- monoclinic Pt2VMoSe8 (P2, No. 3): HSE06 hybrid DFT (remark: doubtful) net spin moment 0.1 μB/atom
- trigonal Pt2SnSSe5 (P3m1, No. 156): HSE06 hybrid DFT (remark: doubtful: it includes the strain energy of another functional's geometry) ΔEf -0.4 eV/atom
- orthorhombic GaMoO4 (Cmmm, No. 65): MACE-MPA-0 (machine-learned potential) (remark: doubtful: it relaxed to a cell whose proportions differ from the given one's by over 8%; without LO-TO splitting) highest optical phonon frequency at Γ 734 cm⁻¹
- rhombohedral Na6BaSb (R-3m, No. 166): DFT (PBEsol) ΔEf -0.1 eV/atom
- hexagonal YSi2, +3.38% [1-100]/[11-20] shear strain: DFT-LDA electronic DOS in a window of about ±0.2 eV centered on the Fermi energy 0.577 states/eV per atom, average band velocity magnitude at EF 6.748 10⁵ m/s
- trigonal Pd2PtCoSi5 (P3m1, No. 156): r2SCAN meta-GGA a-axis length 3.737 angstrom, unit-cell edge length c 11.34 angstrom, mass per unit volume 7.352 g/cc, average nearest-neighbour interatomic distance 2.347 angstrom, distance from cobalt to the closest atom in its first coordination shell 2.151 angstrom, largest Co–ligand distance in the first coordination shell 2.647 angstrom
- orthorhombic NiZrGe (Pnma, No. 62), +2% strain applied along the [010] axis: DFT (PBEsol) electronic DOS in a window of about ±0.4 eV centered on the Fermi energy 0.526 states/eV per atom, E_strain 3.423 meV atom⁻¹, stress along the uniaxial loading direction (positive for tension) 3.468 GPa
- monoclinic Ti3SrO7 (P21/m, No. 11), uniaxial [100] strain of +2%, laterally clamped: DFT (PBEsol) calculated bandgap 2.5 eV
- orthorhombic YCl3 (Pmmn, No. 59): DD-r2SCANH calculated bandgap 7.1 eV
- triclinic Mo2Ag2O7 (P-1, No. 2): r2SCAN+rVV10 average volume per atom 13 Å³ per atom; vs experiment: volume = 13.36 Å³/atom (diffraction)
- FeSi-type RuSi, +0.75% biaxial strain parallel to (111): DFT (PBEsol) E_strain 2.102 meV atom⁻¹, mean in-plane stress σ∥ (positive = tensile) 3.444 GPa
- tetragonal Ni2Pd2Co4Fe11Mn (I4mm, No. 107), keeping the MnFe11Pt4Pd2Ni2 lattice: r2SCAN meta-GGA calculated bandgap 0.0 eV
- orthorhombic Ni4Zr3Ti (Pmmm, No. 47): PET-OMat-S (machine-learned potential) (remark: without LO-TO splitting) highest optical phonon frequency at Γ 247 cm⁻¹
- monoclinic Ti2SiMoC4 (C2/m, No. 12): r2SCAN+D3(BJ) average volume per atom 10 Å³ per atom
- monoclinic NiCo3Ge4 (Pm, No. 6): r2SCAN meta-GGA mass per unit volume 8.429 g/cc, average nearest-neighbour interatomic distance 2.322 angstrom, a-axis length 5.277 angstrom, lattice parameter b 3.261 angstrom, unit-cell edge length c 6.021 angstrom, angle between the a and c axes of the conventional cell 90.14 deg
- tetragonal LaBaN (P4/nmm, No. 129): r2SCAN meta-GGA average volume per atom 32 Å³ per atom
- In2Ga3N5 (R3m), +1% uniaxial strain along [11-20], other dimensions held: PET-MAD-S 1.6 (machine-learned potential) E_strain 1.089 meV atom⁻¹, stress along the uniaxial loading direction (positive for tension) 2.718 GPa
- monoclinic Ag5S2Cl (C2/m, No. 12): HSE06 hybrid DFT average volume per atom 22 Å³ per atom
- rhombohedral VRe3S4Te4 (R3m, No. 160): HSE06 hybrid DFT calculated bandgap 0.0 eV
- rhombohedral Co2VSi3 (R3m, No. 160), +1.5% strain applied along the [0001] axis: vdW-DF2 electronic DOS in a window of about ±0.2 eV centered on the Fermi energy 0.426 states/eV per atom
- Ni3Te4 (C2/m): PET-OMat-S (machine-learned potential) ΔEf -0.2 eV/atom
- triclinic C8H9NSe (P-1, No. 2), +1.5% biaxial strain parallel to (001), zero out-of-plane strain: HSE06+D3(BJ) calculated bandgap 2.9 eV
- monoclinic C10H10Br2O2 (Cc, No. 9): rVV10 hole eff. mass (directional harmonic avg.) 2.827 m₀
- tetragonal Pd5TaSi (P4/mmm, No. 123): PET-OMat-S (machine-learned potential) bulk modulus B 177 GPa